Calculated properties

| Compound | Symmetry | Case | Theory | Remark | Formation energy per atom [eV per atom] | experiment |
|---|---|---|---|---|---|---|
| ZrSi2Ge3 | Cm | - | PBEsol | - | -0.03 | - |
| H2TaNbO6 | #148 | - | WC | - | -2.14 | - |
| NbMoN2 | #8 | - | PET-MAD-S 1.6 (machine-learned potential) | - | -0.85 | - |
| La2MoAl8 | #123 | - | MACE-MPA-0 (machine-learned potential) | - | -0.22 | - |
| Ta2TiSi6 | #21 | - | PBEsol | - | -0.63 | - |
| BAlPSb | #25 | - | PET-OMat-S (machine-learned potential) | - | 0.09 | - |
| In2PSb | P-4m2 | P-4m2 order with 50% unlike pairs | LDA | doubtful: it includes the strain energy of another functional's geometry | -0.08 | - |
| SrPbHf2O6 | #123 | - | PBEsol | doubtful: it includes the strain energy of another functional's geometry | -2.95 | - |
| Mo2PtCo | #156 | - | PBEsol | - | 0.09 | - |
| η-AuSn4 | Ccce | - | PBE | doubtful: it includes the strain energy of another functional's geometry | -0.06 | AuSn4 (Aea2): formation enthalpy -0.08188 eV/atom (solution calorimetry) |
| Sc2HfSiO7 | #8 | - | SevenNet-l3i5 (machine-learned potential) | - | -3.29 | - |
| NaCl-type magnesium selenide | - | - | PET-OMat-S (machine-learned potential) | - | -1.23 | formation enthalpy -272 kJ/mol (NaCl type (B1), 298 K) |
| ScGe2SbSe5 | #156 | - | SCAN | doubtful: it includes the strain energy of another functional's geometry | -0.66 | - |
| Mg4HfSiO8 | #216 | - | PBE | - | -2.87 | - |
| Ru2NiCu | #160 | - | PBEsol | - | 0.15 | - |
| RuCoPtNi | #47 | - | rSCAN | doubtful: it includes the strain energy of another functional's geometry | 0.04 | - |
| Fe4Co3Ni | #65 | - | PBEsol | doubtful: it includes the strain energy of another functional's geometry | 0.00 | - |
| stishovite (silica) | #136 | - | AM05 | doubtful: it includes the strain energy of another functional's geometry | -2.68 | formation enthalpy -874.4 kJ/mol (stishovite, 298 K) |
| CdBe4S5 | #160 | - | PBEsol | - | -0.91 | - |
| Ta2Nb3As5 | #12 | - | MACE-MPA-0 (machine-learned potential) | - | -0.29 | - |
| Ca2ZnBi2 | #72 | - | PET-OMat-S (machine-learned potential) | - | -0.60 | - |
| MoReS2Se2 | #187 | - | r2SCAN+D3(BJ) | - | -0.57 | - |
| NaYNi4Si2 | #187 | - | PBEsol | - | -0.46 | - |
| NaLi3V4O12 | #5 | - | PBE+U | - | -2.42 | - |
| Mg5S2Se2Te | Imm2 | - | PBEsol | - | -1.20 | - |
| SbInSeTe2 | - | sheet | PET-OMAD-S (machine-learned potential) | - | -0.23 | - |
| Cs2MnVF8 | #13 | - | PBE+U | - | -3.09 | - |
| InC | #194 | - | MACE-MPA-0 (machine-learned potential) | - | 1.41 | - |
| Ba3ZrNbSnO9 | #38 | - | PBE | - | -2.74 | - |
| ZrNi6Si6 | #191 | - | MACE-MPA-0 (machine-learned potential) | - | -0.58 | - |
| PdO8ICl | #146 | - | r2SCAN+rVV10 | - | 0.03 | - |
| GaAl3As4 | #160 | - | MACE-MPA-0 (machine-learned potential) | - | -0.45 | - |